When ordered NiGe0.5Si0.5(100) surface (P2_1, No. 4) (thickness t = 4.7 Å) is calculated with PET-OMat-S (machine-learned potential), the surface energy is 0.7 J/m2.
When elemental gallium-I(010) surface (thickness t = 15.3 Å) is calculated with DFT-PBEsol, the work function is 4.6 eV. As measured, Ga (Cmce) has a work function of 4.2 eV (metallic).
When Cs2CdClF3 (Immm, No. 71) is calculated with DFT (LDA), the hole mass (harmonic mean over directions) is 0.892 m_e.
We ran DFT-PBE on a neutral Co vacancy defect in skutterudite cobalt triphosphide (supercell of 32 atoms, under cobalt-rich conditions) (remark: doubtful: it includes the strain energy of another functional's geometry) and found that its formation energy is 4.8 eV.
We ran DFT-HSE06 on a sheet of CrBr3 (R-3) (1 layer) and found that its ionization energy is 7.5 eV.
We ran DFT-PBEsol on O substituting for F in CaCrF4 (I4/mcm) (1 in 16) and found that its substitution energy is 0.8 eV.
When the (010) surface of delta-CsPbI3 (Pnma) (9.5 Å film) is calculated with MACE-MPA-0 (machine-learned potential), the surface energy is 0.1 J/m2.
We ran PET-OMat-S (machine-learned potential) on Fe2PtNi (C2/m, No. 12) (remark: without LO-TO splitting) and found that its highest zone-center phonon frequency is 248 cm-1.
We ran DFT-PBE on rhombohedral barium titanium oxide and found that its volume is 13 Å³/atom. Measurements on it find a volume of 12.83 Å³/atom (diffraction).
When manganese disulphide (Pa-3, No. 205) is calculated with DFT-PBE, the density of states within about 0.4 eV of the Fermi level is 0.431 states/eV per atom, the spin polarisation near the Fermi level is -93.66 % and the largest spin moment on one atom is 1.253 μB. In experiments on MnS2 (pyrite, Pa-3), the ordered moment is 5 μB (for Mn).
We ran DFT-r2SCAN on ordered Cs0.5Rb0.5O (Imm2, No. 44) and found that its volume is 24 Å³/atom.
We ran DFT-PBEsol on Fe substituting for W in W (Im-3m) (1 in 32) and found that its lattice constant a is 3.146 Å, its mean distance from the doped site to its 8 nearest neighbours is 2.708 Å and its change in volume per atom is -0.717 %.
When ordered In0.5Ga0.5P(100) surface (Pmn2_1, No. 31) (thickness t = 4.0 Å) is calculated with HSE06@PBE, the calculated smallest direct gap is 2.530 eV. When bulk In0.5Ga0.5P (alloy, F-43m) is measured, the band gap is 1.9 eV (295 K).
When neutral antisite Si on the Mo sublattice in W2MoSi6 (C222, No. 21) (periodic cell with 36 atoms) is calculated with DFT-PBEsol, the mean outward shift of the defect site's first shell of neighbours is -0.011 Å and the largest shift of a host atom is 0.047 Å.
We ran DFT-PBEsol on ordered Ge0.25Si0.75 (P2/m, No. 10) and found that its lattice constant a is 6.393 Å, its lattice constant b is 3.879 Å and its lattice constant c is 6.695 Å.
When KAuS(100) surface (Cmcm, No. 63) (thickness t = 6.3 Å) is calculated with DFT-r2SCAN, the mean distance to the nearest neighbour is 2.598 Å, the distance between the film's outermost nuclei is 3.419 Å and the shortest distance between two atoms is 2.327 Å.